Calculated properties

## In$_3$AsSb$_2$ (space group #139)
GGA-PBE results
lattice parameter a: 4.258 Å
c: 18.07 Å
density: 6.718 g/cm3
mean nearest-neighbour distance: 2.926 Å
shortest In nearest-neighbour distance: 2.835 Å
longest In–X distance (X = first-shell neighbor): 3.153 Å

## Sn3Ge3Si4 (space group Imm2), +1.5% uniaxial strain along [010]
GGA-PBE results
lattice parameter a: 4.125 Å
b-axis length: 4.241 Å
c: 29.60 Å
density: 4.403 g/cm3
mean nearest-neighbour distance: 2.512 Å
shortest Sn nearest-neighbour distance: 2.597 Å

## indium gallium aluminum nitride In$_3$Ga$_2$AlN$_6$ (space group #156)
GGA-PBEsol results
lattice parameter a: 3.340 Å
c: 16.44 Å
density: 6.219 g/cm3
mean nearest-neighbour distance: 1.990 Å

## MoRu$_2$Co intermetallic (space group #187)
GGA-PBEsol results
lattice parameter a: 2.691 Å
c: 8.404 Å
density: 11.25 g/cm3
mean nearest-neighbour distance: 2.572 Å

## paramelaconite (Cu$_4$O$_3$), -4.5% (001) biaxial strain
GGA-PBE results
lattice parameter a: 5.675 Å
c: 10.32 Å
density: 6.040 g/cm3
mean nearest-neighbour distance: 1.879 Å
shortest Cu nearest-neighbour distance: 1.850 Å
longest Cu–X distance (X = first-shell neighbor): 1.988 Å
measured: unstrained Cu4O3 (I41/amd): a = 5.837, c = 9.932 Å; unstrained Cu4O3 (paramelaconite, tetragonal, I41/amd): density = 6.04 g/cm³

## SnGeSi$_2$O$_8$ (space group #35)
GGA-PBEsol results
lattice parameter a: 6.133 Å
b-axis length: 6.273 Å
c: 5.768 Å
density: 5.620 g/cm3
mean nearest-neighbour distance: 1.816 Å
shortest Si nearest-neighbour distance: 1.768 Å

## NbTaSSe$_3$ (space group #156), +3% (0001) biaxial strain
PBE+D3(BJ) results
lattice parameter a: 3.496 Å
c: 23.99 Å
density: 7.100 g/cm3
mean nearest-neighbour distance: 2.573 Å
shortest S nearest-neighbour distance: 2.494 Å
longest S–X distance (X = first-shell neighbor): 2.496 Å

## MoTe$_2$ (molybdenum(IV) telluride) (space group #11)
r2SCAN+D3(BJ) results
lattice parameter a: 6.328 Å
b-axis length: 3.502 Å
c: 13.91 Å
density: 7.577 g/cm3
mean nearest-neighbour distance: 2.733 Å
conventional-cell β: 92.85 deg
measured: a = 6.32, b = 3.469, c = 13.86 Å (1T' monoclinic, single crystal, 300 K, single-crystal X-ray diffraction, on the paper's own axes), density = 7.67 g/cm³ (β, monoclinic)

## YbMg$_2$SbBi (space group #156), uniaxial strain ∥ [0001]: -0.75%
GGA-PBE results
lattice parameter a: 4.727 Å
density: 6.281 g/cm3
mean nearest-neighbour distance: 2.976 Å
shortest Mg nearest-neighbour distance: 2.889 Å

## strontium zirconium titanium oxide Sr$_3$ZrTiO$_7$ (space group #107)
GGA-PBEsol results
lattice parameter a: 4.027 Å
c: 20.48 Å
density: 5.138 g/cm3
mean nearest-neighbour distance: 2.127 Å

## MnFePd$_3$Ni$_3$ intermetallic (space group #10)
GGA-PBEsol results
lattice parameter a: 5.187 Å
b-axis length: 3.707 Å
c: 5.205 Å
density: 10.05 g/cm3
mean nearest-neighbour distance: 2.556 Å
conventional-cell β: 90.49 deg

## Na$_6$AsPO$_8$ (space group #195), under 2.5 GPa pressure
r²SCAN results
lattice parameter a: 5.876 Å
density: 3.043 g/cm3
mean nearest-neighbour distance: 1.860 Å
shortest As nearest-neighbour distance: 1.697 Å
longest As–X distance (X = first-shell neighbor): 1.697 Å
volumetric strain: -3.998 %

## tungsten niobium sulfide WNbS$_4$ (space group #187)
PBE+D3(BJ) results
lattice parameter a: 3.225 Å
c: 11.99 Å
density: 6.229 g/cm3
mean nearest-neighbour distance: 2.435 Å
shortest Nb nearest-neighbour distance: 2.449 Å
longest Nb–X distance (X = first-shell neighbor): 2.449 Å

## YAlO$_3$ (yttrium monoaluminate) (space group #74), -2% (001) biaxial strain
GGA-PBEsol results
lattice parameter a: 5.093 Å
b-axis length: 7.267 Å
c: 5.299 Å
density: 5.550 g/cm3
mean nearest-neighbour distance: 1.944 Å
shortest Al nearest-neighbour distance: 1.872 Å
measured: unstrained YAlO3 (orthorhombic perovskite, Pnma): density = 5.35 g/cm³

## AlGa$_3$N$_3$P (space group #156)
GGA-PBE results
lattice parameter a: 3.361 Å
c: 11.17 Å
density: 4.696 g/cm3
mean nearest-neighbour distance: 1.995 Å
shortest N nearest-neighbour distance: 1.895 Å
longest N–X distance (X = first-shell neighbor): 2.037 Å

## lanthanum ruthenium aluminum oxide La$_2$RuAlO$_6$ (space group #123), under 4 GPa pressure
DFT-LDA results
lattice parameter a: 5.397 Å
c: 3.758 Å
density: 7.612 g/cm3
mean nearest-neighbour distance: 2.018 Å
shortest O nearest-neighbour distance: 1.838 Å
longest O–X distance (X = first-shell neighbor): 1.979 Å